## CaIn2O4 (Fd-3m)
DFT-PBEsol results
mean electronic dielectric constant ε∞: 4.074
static refractive index n(0) averaged over directions: 2.018
signed birefringence (nε − nω): 0.000

## orthorhombic Br3CsPb
HISS results
theoretical min. direct gap: 4.156 eV

## monoclinic NOSb (Cc), biaxially strained by +1% in the (001) plane
BEEF-vdW results
remark: without LO-TO splitting
highest phonon wavenumber at q = 0 (without LO–TO splitting): 812 cm-1

## tetragonal MgPd3Sc2 (P4/mmm), at 5 gigapascals
DFT-HSE06 results
remark: doubtful
DOS within ~0.2 eV of EF: 0.432 states/eV per atom

## Cs3PS3 (R3m)
DFT-r2SCAN results
theoretical electronic band gap: 2.77 eV

## Na2Sn2O5 (C2/m)
BEEF-vdW results
remark: doubtful
reciprocal of the direction-averaged inverse hole effective mass: 3.410 m_0

## rhombohedral Al3Sc2Zn (R-3m), biaxially strained by +0.75% in the (0001) plane
r²SCAN-L results
DOS within ~0.2 eV of EF: 0.703 states/eV per atom
E_strain: 1.053 meV per atom
mean biaxial stress (tension positive): 1.639 GPa

## hexagonal NbPtSi (P6_3mc)
DFT-PBEsol results
basal-plane ρλ: 12.45 10⁻¹⁶ Ω m²
bulk resistivity × MFP, c direction: 17.41 10⁻¹⁶ Ω m²
Poisson's ratio from the Hill-averaged bulk and shear moduli: 0.352
vL (polycrystal): 5.033 km/s
shear sound speed (polycrystalline): 2.406 km/s
Debye temperature from elastic constants: 325.2 K

## orthorhombic Ge3Pb (Cmcm)
revTPSS results
DOS within ~0.2 eV of EF: 0.101 states/eV per atom

## zircon-type LuO4P (I4_1/amd), at 16 gigapascals
LAK results
theoretical electronic band gap: 7.59 eV
expt.: LuO4P (I41/amd) at ambient pressure: optical gap 8.6 eV (host exciton creation energy)

## orthorhombic AlOPZn (Pca2_1)
DFT-PBEsol results
heat of formation: -1.07 eV per atom

## monoclinic As2Ga3InP2 (Cm)
DFT-r2SCAN results
remark: without LO-TO splitting
highest phonon wavenumber at q = 0 (without LO–TO splitting): 359 cm-1

## tetragonal GaTi3Zn2 (P4/mmm)
DFT-HSE06 results
lowest zone-centre optic mode frequency (negative when imaginary): 103.8 cm-1

## hexagonal PdSn2Ti6 (P-62m)
MACE-MPA-0 (machine-learned potential) results
lowest zone-centre optic mode frequency (negative when imaginary): 85.48 cm-1

## Al2CO (R-3m)
DFT-PBEsol results
remark: doubtful
mean electronic dielectric constant ε∞: 6.087
static refractive index n(0) averaged over directions: 2.467
expt.: Al2CO (hexagonal, P63mc): refractive index 2.11 (at 589 nm, in the basal plane)

## hexagonal HfPtSi (P6_3mc)
DFT-PBEsol results
remark: doubtful
Drude plasma energy ħω_p averaged over directions: 2.463 eV
intraband plasma frequency ωp (E ∥ c): 1.911 eV
bulk resistivity × MFP, c direction: 44.55 10⁻¹⁶ Ω m²